## tolbachite (CuCl2) (C2/m)
BEEF-vdW results
spin moment of Cu: 0.48 μB
experiment: ordered moment = 0.5 μB (for Cu, at 2 K, by neutron diffraction, on a powder)

## triclinic CuWO₄
revTPSS results
spin moment of Cu: 0.62 μB
experiment: ordered moment = 0.67 μB (triclinic cuproscheelite, for Cu)

## chalcanthite (CuSO₄·5H₂O)
PBE0 results
spin moment of Cu: 0.82 μB

## Tl₂Ba₂CaCu₂O₈ (I4/mmm)
SCAN results
spin moment of Cu: 0.52 μB

## Cs₂CuCl₄ (Pnma)
RPBE results
spin moment of Cu: 0.53 μB

## haydeeite (Cu₃Mg(OH)₆Cl₂)
DFT-LDA results
spin moment of Cu: 0.58 μB

## Y-124 (Ba₂YCu₄O₈)
B3LYP results
spin moment of Cu: 0.63 μB

## Rb₂CuCl₄ (Cmce)
optB86b-vdW results
spin moment of Cu: 0.43 μB

## BaEr₂CuO₅ (Pnma)
revPBE+D3 results
remark: 4f moments left out
spin moment of Cu: 0.55 μB

## CuV2S4 (Fd-3m)
r2SCAN+D3 results
spin moment of Cu: 0.11 μB
spin moment of V: 1.45 μB

## CuSO4 (Pnma)
BLYP results
spin moment of Cu: 0.57 μB
experiment: ordered moment = 1 μB (for Cu, roughly, by neutron diffraction)

## CuHg(SeO₃)₂ (P2₁/c)
r2SCAN0 results
spin moment of Cu: 0.80 μB